Simulation summary

1. Ti2SnO6 (C222, #21): PBEsol average volume per atom 20.9 Å³/atom
2. Ca3Ga2O5Cl2 (I4/mmm, #139): PBE+D3(BJ) average volume per atom 14.1 Å³/atom
3. Si5C4Ge (R3m, #160): PBE average volume per atom 12.2 Å³/atom
4. Sn2S3Se (P3m1), +1% biaxial strain in the (0001) plane: optB88-vdW average volume per atom 24.9 Å³/atom
5. rock-salt CaS (Fm-3m): LAK average volume per atom 23.6 Å³/atom; vs lab value: volume = 23.03 Å³/atom (diffraction)
6. AgNiSn2 (P-3m1): PET-OMat-S (machine-learned potential) average volume per atom 20.4 Å³/atom
7. Pb2Sn2S3Se (Cm): LDA average volume per atom 25.1 Å³/atom
8. cadmium telluride: PW91 average volume per atom 36.6 Å³/atom; vs lab value: volume = 34.01 Å³/atom (diffraction)
9. simple cubic arsenic: PBE average volume per atom 20.4 Å³/atom; vs lab value: As (R-3m): volume = 21.52 Å³/atom (299 K, diffraction)
10. diopside (calcium magnesium metasilicate) (C2/c, #15), -1% equibiaxial strain in (001): MACE-MPA-0+D3(BJ) (machine-learned potential) average volume per atom 10.9 Å³/atom; vs lab value: unstrained CaMgSi2O6 (C2/c): volume = 10.98 Å³/atom (diffraction)
11. rock-salt InN (Fm-3m): LDA average volume per atom 12.4 Å³/atom; vs lab value: InN (P63mc): volume = 15.39 Å³/atom (diffraction)
12. TaW (Cmmm, #65): r2SCAN average volume per atom 16.8 Å³/atom
13. ScBN2 (P3m1, #156): PET-OMAD-S (machine-learned potential) average volume per atom 10.0 Å³/atom
14. α-VSO5, FM ordering: PBEsol average volume per atom 11.3 Å³/atom; vs lab value: VSO5 (P4/n): volume = 11.48 Å³/atom (diffraction)
15. PdPt5Ge3 (Amm2), at 8 GPa: PBEsol average volume per atom 14.6 Å³/atom
16. Zr5SiN8 (R-3m, #166), pressure: 10 GPa: MACE-MPA-0+D3(BJ) (machine-learned potential) average volume per atom 12.0 Å³/atom